DFT results

- InAlN2 in P3m1, trigonal: MACE-MPA-0 (machine-learned potential) volume 13 Å³/atom
- WMoSi4 in C2/m, (100) surface, 3.9 Å film: GGA-PBE work function 4.5 eV
- Nb2WMoSe8 in Pmm2, neutral He interstitial, 24-atom cell, from the pure elements: r²SCAN+D3(BJ) formation energy 0.6 eV
- TaMoC2 in P-6m2, hexagonal, Mn_Ta center, substitution level 1/9: LDA density of states within about 0.4 eV of the Fermi level 0.422 states/eV per atom
- purple plague (Al2Au), (111) face, d_slab = 17.3 Å: LDA density of states within about 0.2 eV of the Fermi level 0.415 states/eV per atom
- Ag2In in R3m, rhombohedral, (11-20) face, d_slab = 4.5 Å: LDA mean distance to the nearest neighbour 2.726 Å, distance between the film's outermost nuclei 3.598 Å, shortest distance between two atoms 2.661 Å
- BSb, (110)-cut slab, with a thickness of about 8 Å: LDA ionization potential 5.1 eV
- GeZrO4 in Cmmm, orthorhombic, (100) face, d_slab = 6.6 Å: HSE06@PBE computed smallest direct gap 3.238 eV
- PtRu2GaAl2 in Cmmm, orthorhombic, (100) face, d_slab = 8.5 Å: LDA computed band gap 0.0 eV
- Fe3Si in Fm-3m, cubic, (110) face, d_slab = 7.9 Å: GGA-PBE density of states within about 0.2 eV of the Fermi level 0.916 states/eV per atom, spin polarisation near the Fermi level -32.94 %, largest spin moment on one atom 2.613 μB
- MnVO4 in Cmmm, orthorhombic: GGA-PBEsol volume 9 Å³/atom
- CdCl2 in P-4m2, tetragonal, 2D sheet, 1-layer slab: r²SCAN+rVV10 electron effective mass 0.56 m_e
- Au3AgCu2Sn2 in Pm, monoclinic: GGA-PBE computed band gap 0.0 eV
- SrWO4 in I41/amd, tetragonal, substitutional vanadium on the tungsten site, with 12.5% vanadium: GGA-PBE net spin moment of the cell 1 μB, largest spin moment on one atom 0.205 μB
- GaAl5As6 in Pm, monoclinic: GGA-PBEsol density 3.954 g/cm³, mean distance to the nearest neighbour 2.458 Å, lattice constant a 6.951 Å, lattice constant b 4.019 Å, lattice constant c 9.832 Å, β of the conventional cell 90.05 °
- RbLaS2 in R-3m, Lu substituting for La, 1 in 7: r²SCAN+rVV10+SOC substitution energy 0.5 eV
- IrSbS in Pmn21, orthorhombic, (100) face, d_slab = 5.8 Å: LDA work function 5.2 eV
- B4N3P in R-3m, sheet, 2 layers: HSE06@PBE ionization potential 6.7 eV
- HfC in P63mc, hexagonal, N_C center (site 1 of 2), with 6.25% nitrogen: GGA-PBE lattice constant a 3.659 Å, lattice constant c 10.78 Å, mean distance from the doped site to its 4 nearest neighbours 2.156 Å, change in volume per atom -0.583 %
- wurtzite GaP in P63mc, (10-10) surface, 6.7 Å film: HSE06@PBE computed smallest direct gap 2.360 eV [measured: GaP (wurtzite, P63mc): band gap 2.13 eV (nanostructure, 4 K)]
- AlB2-type NbB2 in P6/mmm: WC density of states within about 0.2 eV of the Fermi level 0.330 states/eV per atom, mean Fermi velocity 8.327 10⁵ m/s
- SiSe2 in Ibam, orthorhombic, V_Se^0 center, supercell of 36 atoms, under silicon-rich conditions: PBEsol+D3(BJ) (remark: doubtful: it includes the strain energy of another functional's geometry) formation energy 1.7 eV
- WSSe in R3m, rhombohedral, 2D sheet, 1-layer slab: GGA-PBE (remark: doubtful) electron affinity 4.0 eV
- SnGeSi4 in Imm2: PET-OMat-S (machine-learned potential) elastic Debye temperature 406.9 K
- B19 MoIr, (100) face, d_slab = 11.1 Å: PET-MAD-S 1.6 (machine-learned potential) surface energy 2.8 J/m2
- Ti2Fe4SnC in P4/mmm, tetragonal: LDA volume 11 Å³/atom
- SnGeO4 in P2/c: GGA-PBE formation energy -1.6 eV/atom
- Ba2TiSnO6 in P4/mmm, tetragonal: r²SCAN lattice constant a 5.744 Å, lattice constant c 4.079 Å, density 6.629 g/cm³, mean distance to the nearest neighbour 2.176 Å, mean distance from Ba to its 12 nearest neighbours 2.876 Å
- GaAl2P2As in Imm2, orthorhombic, Al_Ga^0 center, 30-atom cell, chemical potentials of the pure elements: GGA-PBEsol formation energy -0.3 eV
- Na4SnS4 in P-421c, tetragonal, (001) face, d_slab = 13.9 Å: GGA-PBE (remark: doubtful: it includes the strain energy of another functional's geometry) surface energy 0.4 J/m2
- wurtzite AlN in P63mc, C substituting for N, 1 in 24: MACE-MPA-0+D3(BJ) (machine-learned potential) substitution energy 3.7 eV
- SiGe in R3m, rhombohedral, biaxially strained by +2.4% in the (0001) plane ({111} in cubic notation): GGA-PBEsol lattice constant a 8.044 Å, lattice constant c 9.536 Å